Computed values

1. Hf4ZnPb2 (Cmmm): r2SCAN+rVV10 average volume per atom 23 Å^3/atom
2. Pd20Te7 (R-3), (01-12) surface: r2SCAN (remark: on (01−12), next to Pd) H2S dissociation barrier relative to the adsorbed molecule at the r2SCAN level 0.14 eV, EFS(H2S dissociation, adjacent fragments, r²SCAN) -1.00 eV, r2SCAN transition-state energy for H2S dissociation -0.72 eV
3. K5Na24Cu (I-42m): r2SCAN volumetric mass density 1.07 g/cm^3, crystal binding energy relative to isolated atoms 1.09 eV atom⁻¹, Fermi-level density of states 0.442 per eV per atom
4. Bi2CaO6 (P-31m), (0001) facet, atoms: as cut: r2SCAN+rVV10 IE (semilocal DFT) 4.11 eV, EA (semi-local DFT) 2.50 eV
5. ScTe (Fm-3m): r2SCAN+rVV10 average volume per atom 25 Å^3/atom; vs observed: ScTe (P63/mmc): volume = 24.71 Å³/atom (293 K, diffraction)
6. Ni4CaSr2 (R-3m): r2SCAN+rVV10 average volume per atom 23 Å^3/atom
7. GaBF4 (Pnma): DD-r2SCANH with spin-orbit coupling bandgap difference (lowest direct − fundamental, DD-r2SCANH) 0.01 eV
8. Na11Sb3S16 (P1): HSE06 theoretical Eg 2.9 eV
9. Sc2CaO4 (Pnma): r2SCAN+rVV10 rigidity modulus 94 GPa, Young's modulus (Y) 236 GPa
10. B33 HfPt (Cmcm), element: Pt: r2SCAN E_surf for the lowest-energy termination of the most easily formed face 1.85 J m-2, work function of the most stable termination of the lowest-energy surface 4.10 eV, platinum share of the lowest-energy facet viewed down the surface normal 46 %
11. RbCuAu4 (P-6m2): r2SCAN formation energy -0.2 eV atom⁻¹
12. Zr3CdB4 (P-6m2): r2SCAN net spin moment 0.0 μB/atom
13. Al31ZnAs31Po (R3m), (01-12) facet: PBEsol surface energy σ 0.8 J m-2
14. VNb2Hf3Ge3 (P6_3/mcm), no spin: r2SCAN volumetric mass density 10.53 g/cm^3, crystal binding energy relative to isolated atoms 5.78 eV atom⁻¹, Fermi-level density of states 0.639 per eV per atom
15. rocksalt ThC (Fm-3m): r2SCAN rigidity modulus 78 GPa, Young's modulus (Y) 198 GPa
16. Ti4Na2O9 (P-3c1): r2SCAN+rVV10 bulk modulus B0 117 GPa
17. Mg3As2 (I-42d): r2SCAN optical dielectric constant calculated with r2SCAN 7.05
18. TaCrO4 (Pbcn): r2SCAN rigidity modulus 126 GPa, Young's modulus (Y) 326 GPa; vs observed: TaCrO4 (alloy, P42/mnm): shear modulus = 107 GPa, Young's modulus = 268 GPa
19. Ta2VN5 (Cmcm), (110) surface: r2SCAN IP 5.8 eV
20. Ca2NiAu (Pmma): r2SCAN volumetric mass density 5.87 g/cm^3, formation energy with respect to competing phases 79 meV/atom, crystal binding energy relative to isolated atoms 3.49 eV atom⁻¹, Fermi-level density of states 0.65 per eV per atom
21. PtCr3N (P-1): r2SCAN theoretical Eg 0.0 eV
22. V4In3NiO16 (P-1): r2SCAN+U bulk modulus B0 87 GPa
23. ζ-V2O5 (C2/m): r2SCAN theoretical Eg^dir 2.12 eV; vs observed: V2O5 (Pmmn): smallest direct gap = 2.3 eV (powder, diffuse reflectance)
24. chalcopyrite SnBeAs2: the study of doping limits (r2SCAN, against HSE06's band edges) n-type doping limit below the conduction band minimum 0.08 eV, p-type doping limit above the VBM -0.36 eV
25. PtTmAs (P-6m2), (10-11) facet, sites: 1: RPA, on RPBE's structures RPA adsorption energy of H -0.52 eV
26. Hf7Al16GeO40 (Pmm2): r2SCAN0 volumetric mass density 5.76 g/cm^3, formation energy with respect to competing phases 107 meV/atom
27. RhIn3O6 (Ia-3): evGW0 theoretical Eg 2.0 eV
28. W4GeP3 (Pm): SCAN theoretical Eg 0.0 eV
29. HfNa2O3 (C2/m), (1 3 1) facet: r2SCAN surface energy σ 0.9 J m-2
30. chalcopyrite CdSiAs2 (I-42d): evGW0 theoretical Eg 1.6 eV; vs observed: band gap = 1.6 eV (chalcopyrite, 298 K)
31. ScGeTe3 (P-31m): r2SCAN volumetric mass density 5.08 g/cm^3, formation energy with respect to competing phases -31 meV/atom, crystal binding energy relative to isolated atoms 3.72 eV atom⁻¹
32. Pt3NiWV (Pmm2): r2SCAN maximum on-site magnetic moment 1.11 Bohr magnetons, net magnetization 0.00 T, modulus of the electron spin polarization P(EF) 0.00 %, energy of the lowest non-ferromagnetic order relative to the ferromagnetic state -54 meV per magnetic atom